crystal; space group; system; method; remark; result; expt.
Al1 Ga1 N1 P1; No. 160; neutral P vacancy, 28-atom simulation cell, with respect to the elemental phases; MACE-MPA-0 (machine-learned potential); -; defect formation energy 1.89 eV; -
Mo1 Nb1 S2 Se2; No. 156; neutral antisite Se on the Mo sublattice, 24-atom supercell; PBE; -; density of electronic states g(E) within roughly 0.4 eV on either side of the Fermi level 0.522 states/eV per atom; -
C2 Ta1 V1; No. 174; -; r2SCAN; -; calculated bandgap 0.00 eV; -
YSc2N3; P-3m1; (10-10) surface, 5.6 Å film; LDA; -; E_vac − E_F 3.97 eV; -
inverse Heusler Mn2CoAl (110); No. 216; t_film = 6.0 Å; PBEsol; doubtful; surface energy per unit area 2.89 J m⁻²; -
SbBr3 (antimony(III) bromide); No. 12; -; PET-MAD-S 1.6+D3(BJ) (machine-learned potential); -; volume 33.4 Å^3/atom; SbBr3 (P212121): volume = 34.39 Å³/atom (diffraction)
ordered Zr0.5Ti0.5O2; No. 12; -; PBEsol; -; formation enthalpy -3.30 eV per atom; ZrTiO4 (Pbcn): formation enthalpy = -2024.1 kJ/mol, or -3.4964 eV/atom (298 K)
Sb2 Se2 Te1; No. 166; freestanding sheet, 1-layer slab; r2SCAN+D3(BJ); -; conduction band minimum below the vacuum level 4.57 eV; -
Nb1 S4 Se2 W2; No. 8; substitutional Al impurity at the W site (next to 3 S and 3 Se), 25% Al substitution; r2SCAN+D3(BJ); -; density of electronic states g(E) within roughly 0.4 eV on either side of the Fermi level 0.325 states/eV per atom; -
CaHCl (calcium hydride chloride); No. 194; -; PET-MAD-S 1.6 (machine-learned potential); -; volume 17.0 Å^3/atom; CaHCl (P4/nmm): volume = 16.96 Å³/atom (diffraction)
ordered InSe0.5S0.5; -; substitutional As impurity at the Se site in a sheet, 1/8 substitution; WC; -; IP 5.73 eV; -
Sb2Se3 (diantimony triselenide); No. 62; freestanding sheet, 2-layer stack; SCAN; -; conduction band minimum below the vacuum level 4.26 eV; Sb2Se3 (Pnma): electron affinity = 4.15 eV